When CdHg2Zn2Se5 (R3m) (+3.6% biaxial strain in the (0001) plane) is calculated with MS-PBEl, the V/N is 28.3 Å3/atom.

When ordered Hf₀.₅Ti₀.₅N (P3̄m1, no. 164) is calculated with r2SCAN meta-GGA, the V/N is 10.6 Å3/atom.

When CaIrSn (P4/nmm) (+1.5% biaxial strain in the (001) plane) is calculated with r2SCAN meta-GGA, the V/N is 23.6 Å3/atom.

We ran GGA-PBEsol on Ti₅MoCo₄ (P4/mmm, no. 123) ((110) biaxial strain, ε = -1.5%) and found that its V/N is 13.0 Å3/atom.

We ran PET-OMat-S (machine-learned potential) on Fe₆Ni₃SiGe₂ (Imm2, no. 44) and found that its V/N is 11.7 Å3/atom.

When YLuPSbO₈ (I4̄m2, no. 119) is calculated with r2SCAN meta-GGA, the V/N is 13.1 Å3/atom.

We ran rev-vdW-DF2 on ordered In₀.₂₅Ga₀.₇₅P₀.₂₅Sb₀.₇₅ (R3m, no. 160) and found that its V/N is 29.1 Å3/atom.

When awaruite (Ni₃Fe) (uniaxial [110] strain of -2%) is calculated with EAM (force field), the V/N is 11.0 Å3/atom. As measured, unstrained Ni3Fe (Pm-3m) has a volume of 11.14 Å³/atom (diffraction).

When CoBi (P6₃/mmc, no. 194) is calculated with DFT-LDA, the V/N is 17.4 Å3/atom.

When In3BP3Sb (Amm2) is calculated with PET-OMat-S (machine-learned potential), the V/N is 24.3 Å3/atom.

When MnInAl₂ (I4/mmm, no. 139) is calculated with r2SCAN meta-GGA, the V/N is 17.1 Å3/atom.

When ilmenite-type CaSnO₃ is calculated with r2SCAN meta-GGA, the V/N is 13.4 Å3/atom. When it is measured, the volume is 13.29 Å³/atom (diffraction).

We ran r2SCAN meta-GGA on Rb₂SeCl₄IBr (I4mm, no. 107) ((110) biaxial strain, ε = +1.2%) and found that its V/N is 32.4 Å3/atom.

We ran DFT-LDA on CaCu2SiP (I4mm) and found that its V/N is 14.8 Å3/atom.

We ran mBEEF on TiNb₃C₂ (P3m1, no. 156) and found that its V/N is 13.6 Å3/atom.

When V₃TaN (Pm3̄m, no. 221) is calculated with SG4, the V/N is 12.4 Å3/atom.